DFT results

When N4Si3 (P63/m) is measured, the volume is 10.39 Å³/atom (150 K, diffraction). β-N4Si3 (starting from the P63 structure) was studied in GGA-PBEsol, where its volume equals 10.5 Å³/atom.